Calculated properties

DFT-LDA gives body-centered cubic K (under uniaxial strain of -1% in the [110] direction) a volume of 58 Å³ per atom. Measurements on unstrained K (Im-3m) find a volume of 71.77 Å³/atom (66 K, diffraction).
PET-OMAD-S (machine-learned potential) gives B2 MgAg (+2.4% biaxial strain parallel to (110)) a volume of 18 Å³ per atom. Experiment gives unstrained MgAg (Pm-3m) a volume of 18.16 Å³/atom (diffraction).
DFT-LDA predicts that cubic YLu₃Ni₄Sb₄ (space group P4̄3m) has a volume of 19 Å³ per atom.
SevenNet-l3i5 (machine-learned potential) predicts that fluorite-type PtAl2 (space group Fm-3m) (+0.8% biaxial strain in the (110) plane) has a volume of 18 Å³ per atom. In the lab, unstrained PtAl2 (Fm-3m) shows a volume of 17.20 Å³/atom (diffraction).
GGA-PBEsol predicts that NbFeSb half-Heusler has a volume of 17 Å³ per atom.
LAK predicts that cubic BeTe (space group F4̄3m) (+0.8% biaxial strain parallel to (001)) has a volume of 24 Å³ per atom.
r2SCAN meta-GGA predicts that ZnGa2 (space group Fm-3m) has a volume of 18 Å³ per atom.
GGA-PBEsol gives beta-SiC (under uniaxial strain of -2% in the [110] direction) a volume of 10 Å³ per atom. Experimentally, unstrained SiC (F-43m) has a volume of 10.35 Å³/atom (diffraction).
WC gives Na (space group Im-3m) (at 4 GPa) a volume of 27 Å³ per atom. In experiments on Na (Im-3m) at ambient pressure, the volume is 37.71 Å³/atom (5 K, diffraction).
GGA-PBE gives tetragonal La₂SbP (space group P4/mmm) a volume of 32 Å³ per atom.
PET-OMAD-S (machine-learned potential) predicts that rutile MgF₂ (space group P4₂/mnm) has a volume of 11 Å³ per atom. As measured, MgF2 (P42/mnm) has a volume of 10.73 Å³/atom (diffraction).
r2SCAN meta-GGA gives trigonal AlWCAs (space group P3m1) a volume of 16 Å³ per atom.
DFT-LDA predicts that tetragonal AlB₂P₂As (space group I4̄m2) (under uniaxial strain of +1.5% in the [001] direction) has a volume of 15 Å³ per atom.
PBE+D3 predicts that B1 LiCl (under an applied pressure of 7.5 GPa) has a volume of 14 Å³ per atom. When LiCl (Fm-3m) at ambient pressure is measured, the volume is 17.00 Å³/atom (diffraction).
optB88-vdW gives delafossite CuRhO₂ (+0.8% biaxial strain parallel to (0001)) a volume of 12 Å³ per atom. Experimentally, unstrained CuRhO2 (R-3m) has a volume of 11.71 Å³/atom (diffraction).
r²SCAN+SOC gives rock-salt SnTe (space group Fm3̄m) (under an applied pressure of 1.5 GPa) a volume of 31 Å³ per atom. Measurements on SnTe (Fm-3m) at ambient pressure find a volume of 31.45 Å³/atom (diffraction).
SevenNet-l3i5 (machine-learned potential) predicts that heazlewoodite (Ni₃S₂) has a volume of 13 Å³ per atom. In experiments on it, the volume is 13.60 Å³/atom (diffraction).
PET-OMAD-S (machine-learned potential) gives chalcopyrite GaAlN₂ a volume of 11 Å³ per atom.
r2SCAN meta-GGA gives Pt (space group Fm-3m) (at 3 GPa) a volume of 15 Å³ per atom. In experiments on Pt (Fm-3m) at ambient pressure, the volume is 15.08 Å³/atom (diffraction).
GGA-PBEsol gives B1 TaC (under an applied pressure of 16 GPa) a volume of 10 Å³ per atom. As measured, TaC (Fm-3m) at ambient pressure has a volume of 11.04 Å³/atom (diffraction).
GGA-PBEsol gives tetragonal LaRh₂Si₂ (space group I4/mmm) a volume of 17 Å³ per atom.
r2SCAN meta-GGA predicts that body-centered cubic V (+1.5% biaxial strain parallel to (110)) has a volume of 13 Å³ per atom. In the lab, unstrained V (Im-3m) shows a volume of 13.85 Å³/atom (diffraction).
r2SCAN meta-GGA gives cubic perovskite CsCdF₃ (space group Pm3̄m) a volume of 18 Å³ per atom.
revPBE gives Sc2AlN3 (space group I4/mmm) (+1.5% uniaxial strain along [001]) a volume of 11 Å³ per atom.